| Crystal | Symmetry | Functional | Remark | Highest optical phonon frequency at Γ [cm^-1] | expt. |
|---|---|---|---|---|---|
| InS | I4/mmm | DFT-r2SCAN | without LO-TO splitting | 302 | InS (Pnnm): highest zone-centre phonon = 317.6 cm⁻¹ (single crystal, 300 K, Raman scattering) |